First-principles data

| crystal | symmetry | system | lab value | method | remark | result |
|---|---|---|---|---|---|---|
| ZrTaHf2 | Fm-3m, No. 225 | - | - | DFT-LDA | - | volume per atom 20 Å^3/atom |
| PoGa2S4 | I4/m, No. 87 | ε_biax = +2.4% in the (001) plane | - | r2SCAN meta-GGA | without LO-TO splitting | top zone-centre optical mode 401 cm⁻¹ |
| TiNiGe | P-6m2, No. 187 | in the unit cell of TiIrGe | - | MS-B86bl | - | near-Fermi-level density of states (DOS, window half-width ≈ 0.2 eV) 0.586 states/eV per atom; Fermi velocity averaged over the Fermi surface 2.725 10⁵ m/s; spin polarization near the Fermi level -13.19 % |
| SiC | C2/m, No. 12 | under uniaxial strain of -3.6% in the [100] direction | unstrained SiC (2H wurtzite, P63mc): density = 3.2 g/cm³ (single crystal, X-ray density, X-ray diffraction) | HSE06 hybrid DFT | - | unit cell dimension a 9.741 Å; lattice parameter b 3.091 Å; unit cell dimension c 5.609 Å; theoretical density 3.188 g/cm³; nearest-neighbor distance averaged over all atoms 1.727 Å; min. Si–1NN distance 1.877 Å |
| ordered In0.75Ga0.25As0.25Sb0.75 | R3m, No. 160 | in the unit cell of In3GaPSb3 | - | r2SCAN meta-GGA | - | nearest-neighbor distance averaged over all atoms 2.680 Å; average distance from the As site to its 4 nearest neighbors 2.673 Å |
| SnPbAuBr7 | P1, No. 1 | - | - | PET-MAD-S 1.6 (machine-learned potential) | - | E_form -0.8 eV atom⁻¹ |
| AgHg2AlTe4 | I-42m, No. 121 | - | - | r2SCAN meta-GGA | - | hole effective mass (harmonic mean over directions) 0.240 m₀ |
| Cd2Sn2S3Se | R3m | on the lattice of Pb2Sn2S3Se | - | r2SCAN meta-GGA | without LO-TO splitting | top zone-centre optical mode 223 cm⁻¹ |
| Au2AgZn | P4/mmm | at 4 GPa | - | MS-B86bl | - | calculated Eg 0.0 eV |
| ordered Hf1.5Zr0.5CN | P4/mmm, No. 123 | - | - | DFT-LDA | - | E_form -1.7 eV atom⁻¹ |
| ZnGa2GeN4 | I-42m, No. 121 | in the unit cell of ZnAl2GeN4 | unstrained ZnGa2GeN4 (alloy, P63mc): band gap = 3.02 eV | r2SCAN meta-GGA | - | calculated Eg 2.4 eV |
| Ga2Al5P4Sb3 | R3m | +4.5% biaxial strain in the (11-20) plane | - | DFT-LDA | - | volume per atom 25 Å^3/atom |
| Zr2VN | Immm, No. 71 | - | - | PBEsol+DMFT | - | largest long-lived d-shell local moment in the paramagnetic state 0.542 μ_B; largest instantaneous d-shell moment m_inst 1.920 μ_B; QP mass enhancement 1.380 |
| Rb2TiF4Cl2 | C2/m, No. 12 | - | - | HSE06 hybrid DFT | - | bulk modulus K 15 GPa |
| TiSn2 | I4/mcm, No. 140 | - | - | HSE06 hybrid DFT | - | volume per atom 23 Å^3/atom |
| dhcp Pd | P63/mmc | - | Pd (Fm-3m): volume = 14.71 Å³/atom (diffraction) | LAK | - | volume per atom 16 Å^3/atom |
| Zr2TiPt3GeSi2 | Imm2, No. 44 | - | - | r2SCAN meta-GGA | - | volume per atom 18 Å^3/atom |
| CdTlF6 | P-1, No. 2 | - | - | r2SCAN+D3(BJ) | - | theoretical density 5.798 g/cm³; nearest-neighbor distance averaged over all atoms 2.132 Å; unit cell dimension a 5.286 Å; lattice parameter b 5.286 Å; unit cell dimension c 5.942 Å; average distance from the Cd site to its 4 nearest neighbors 2.136 Å |
| BaMgIn3 | I4mm | - | - | r2SCAN meta-GGA | doubtful | c-axis unscreened plasma energy 2.501 eV |
| Ti2IrCu5 | C222, No. 21 | - | - | PET-OMat-S (machine-learned potential) | - | modulus of rigidity (Hill average) 54.60 GPa; Young's modulus (Voigt–Reuss–Hill average) 146.8 GPa; Voigt-Reuss-Hill Poisson ratio ν_VRH 0.344; longitudinal wave velocity of the polycrystalline aggregate 4.928 km s⁻¹; transverse sound velocity vt of the polycrystalline aggregate 2.401 km s⁻¹; Debye temperature derived from elastic moduli 339.2 K |
| MnSc2S2Se2 | P1 | - | - | PBEsol+DMFT | - | calculated Eg 2.3 eV |
| 2H-WSe2 | P6_3/mmc, No. 194 | under uniaxial strain of +3% in the [11-20] direction | unstrained WSe2 (P63/mmc): volume = 20.15 Å³/atom (diffraction) | GFN1-xTB (tight binding) | - | volume per atom 19 Å^3/atom |
| rock salt NaBr | - | under uniaxial strain of -1% in the [110] direction | - | r2SCAN meta-GGA | - | hole effective mass (harmonic mean over directions) 1.034 m₀; energy difference ΔE with respect to the unstrained lattice 0.074 meV per atom; uniaxial stress (tension positive) -0.342 GPa |
| CdCN2 | R-3m, No. 166 | +4.5% shear, axes [0001] and [11-20] | - | rev-vdW-DF2 | - | calculated Eg 2.2 eV |